How well do first-principles methods describe LiYMo2O8 (P-1)?

Volume. Calculations give 12.96 Å³/atom with r2SCAN and 13.14 Å³/atom with HSE06. Measurements give 13.00 Å³/atom (diffraction).